| Formula | Space group | System | lab value | Method | Remark | Result |
|---|---|---|---|---|---|---|
| AlB2N3 | Fmm2 | at 0.5 GPa | - | rev-vdW-DF2 | - | a-axis length 2.678 Å; b lattice parameter 6.650 Å; unit cell dimension c 14.33 Å; mass density 2.359 g/cm3; average nearest-neighbor distance ⟨d_NN⟩ 1.496 Å; minimum first-shell distance around B 1.429 Å |
| EuAu2CdGe | P4/nmm | - | - | PBE+U | - | formation enthalpy -0.40 eV/atom |
| Ti2C | R-3m | -1.5% biaxial strain in the (10-10) plane | - | GFN1-xTB (tight binding) | - | energy relative to the unstrained structure 6.096 meV atom⁻¹; avg. in-plane stress (+ = tension) -5.555 GPa |
| Ga2AlBi3 | P63mc | - | - | DFT (PBE) | - | B_0 37 GPa |
| SrAl4 | I4/mmm | +3% biaxial strain in the (110) plane | unstrained SrAl4 (I4/mmm): a = 4.461, c = 11.209 Å, density = 2.948 g/cm³ (X-ray density) | DFT (PBEsol) | - | a-axis length 4.442 Å; unit cell dimension c 11.53 Å; mass density 2.857 g/cm3; average nearest-neighbor distance ⟨d_NN⟩ 2.821 Å; minimum first-shell distance around Al 2.673 Å; longest Al–X distance (X = first-shell neighbor) 2.706 Å |
| CoRuCu₄ | P4/mmm, no. 123 | - | - | SevenNet-0 (machine-learned potential) | doubtful: it relaxed to a cell whose proportions differ from the given one's by over 8%; without LO-TO splitting | maximum zone-center phonon frequency (no LO-TO splitting) 269 cm^-1 |
| SiO₂ | Pna2₁, no. 33 | +3% biaxial strain in the (001) plane | unstrained SiO2 (P3221): volume = 12.55 Å³/atom (diffraction) | vdW-DF2 | - | volume per atom 14.9 Å3/atom |
| HgCuSTe | P-4m2 | - | - | DFT (PBE) | - | volume per atom 25.8 Å3/atom |
| wurtzite InP | P63mc | - | InP (F-43m): volume = 25.41 Å³/atom (diffraction) | PET-OMat-S (machine-learned potential) | - | volume per atom 26.4 Å3/atom |
| LaNi₅In | P6₃/mmc, no. 194 | - | - | DFT (PBE) | - | magnetic moment 0.09 μ_B/atom |
| HfSn₃O₈ | P4̄m2, no. 115 | at 16 GPa | - | PET-OMat-S (machine-learned potential) | - | volume per atom 10.8 Å3/atom |
| BaAg₂S₂ | P3̄m1, no. 164 | -1.5% biaxial strain in the (10-10) plane | - | HSE06@PBE | - | calculated minimum direct band gap 1.994 eV |
| Sr3ZrHf2O9 | P4/mmm | - | - | WC | - | calculated energy band gap 3.52 eV |
| TaMoCN | R3m, no. 160 | - | - | DFT (PBEsol) | - | formation enthalpy -0.57 eV/atom |
| Hf₅CN₄ | R3̄m, no. 166 | - | - | RPBE | - | density of states within about 0.2 eV of the Fermi energy 0.292 states/eV per atom |
| In₂Ga₃AlAs₆ | Cm, no. 8 | +1.5% biaxial strain in the (001) plane | - | DFT (PBEsol) | doubtful: the gap is so narrow that the bands may be crossed or inverted | calculated energy band gap 0.03 eV |